Calculated properties

According to r²SCAN, ordered Hf0.5Zr0.5C (P4/mmm) has a bulk modulus B of 238 GPa.
At the the study of a defect (r2SCAN, against HSE06's band edges, with one trapped carrier's self-interaction removed) level, an Al_{i} center in ordered Zr0.5Ti0.5O2 (P21212) shows a ΔEf of the defect at midgap under optimal growth conditions for its formation of -4.09 eV and an interstitial E_f at EF = Eg/2 (elemental chemical potential) of -6.36 eV.
According to r²SCAN, the (11-22) surface of LiTi2Ir3 (P-3m1) has a specific surface energy of 2.8 J m-2.
At the r²SCAN level, Ga5Ti6V (P2/m) shows a bulk modulus B of 120 GPa.
At the HSE06 level, CaNO2Ta (Pnma) shows a ΔEf of -2.4 eV atom⁻¹.
According to r2SCAN+rVV10, Cu2AlSe3 (Cc) has a bulk modulus B of 75 GPa.
At the r2SCANh level, rutile SnO2 (P42/mnm) shows a calculated electronic band gap of 2.8 eV. When it is measured, the band gap is 3.6 eV (300 K, optical).
At the r2SCAN+rVV10 level, the (001) facet of GeTi (Pnma) shows an E_vac − EF of 4.2 eV.
According to r2SCANh, CMg2 (Fm-3m) has a net spin moment of 0.0 μB per atom.
At the r²SCAN level, S4Sc2Sr (Pnma) shows a ρ_calc of 3.34 g cm⁻³, a ΔE vs. competing phases of -39 meV per atom and an energy of cohesion of 5.40 eV atom⁻¹.
According to r2SCAN+rVV10, Li6NaSn2 (Pnnm) has a ΔEf of -0.4 eV atom⁻¹.
At the r²SCAN level, the (101) surface of MgPt (P4/mmm) (slab: large) shows a ΔE_ads(CO) at the r²SCAN level of -1.533 eV.
According to r²SCAN, CSc2 (R-3m) has a ρ_calc of 3.18 g cm⁻³, a ΔE vs. competing phases of -64 meV per atom, an energy of cohesion of 5.80 eV atom⁻¹ and a N(EF) of 0.54 per eV per atom.
According to r²SCAN, KO6TaW (Ima2) has a high-frequency dielectric constant ε∞ (r2SCAN) of 4.11.
According to r²SCAN, CuFe31 (Fm-3m) has a shear modulus of 59 GPa and a tensile modulus of 159 GPa.
At the r²SCAN level, the (001) facet of CuTe4Y5 (I4/m) (remark: on (001), next to Cu and Y) shows a dissociation barrier of adsorbed H2 (r2SCAN) of 0.29 eV, a r2SCAN H2(g) dissociative chemisorption barrier of 0.069 eV, an adsorption energy ΔE_ads of H2 dissociated into neighboring fragments, calculated with r2SCAN of -0.70 eV and a r2SCAN TS energy for H2 dissociation relative to the gas-phase molecule and clean surface of 0.07 eV.
At the a hydrogen-like model (on r2SCAN+rVV10's band mass) level, an Al_{i} center in BeHg4Se5 (I-4) (remark: a hydrogen-like estimate) shows a donor ionization energy of 0.00 eV and an ionization energy of the deepest defect level, measured from the nearer band edge of 0.02 eV.
At the RPBE level, the (110) facet of FeGe2Rh4 (I4/mmm) (slab: large) shows an E_ads(H) from RPBE of -0.30 eV, an E_ads(S) from RPBE of -1.494 eV and a difference in energy of adsorption (H minus S) at the GGA-RPBE level of 1.19 eV.
At the r2SCAN+rVV10 level, Ag2Br6Mo (P-31c) shows a volume per atom of 27 Å3/atom.
At the HSE06 level, FeTe2V (P-3m1) shows a volume per atom of 23 Å3/atom.
At the r2SCAN+rVV10 level, the (201) surface of SbBr3 (Pnma) shows a specific surface energy of 0.1 J m-2.
At the r²SCAN level, B3CrMn (Cmcm) shows a site magnetic moment (max.) of 2.69 Bohr magnetons, a volume magnetization μ0M of 0.00 T, a magnitude of the spin polarisation P at the Fermi energy of 0.00 % and a ferromagnetic stabilization energy relative to the lowest competing magnetic order of -44 meV per magnetic atom.
At the r2SCAN+rVV10 level, Sb3Se6Y (P21/m) shows a volume per atom of 28 Å3/atom.
At the r2SCAN+D4 level, MoSeTe (Pnma) shows a ρ_calc of 7.07 g cm⁻³ and a ΔE vs. competing phases of 14 meV per atom.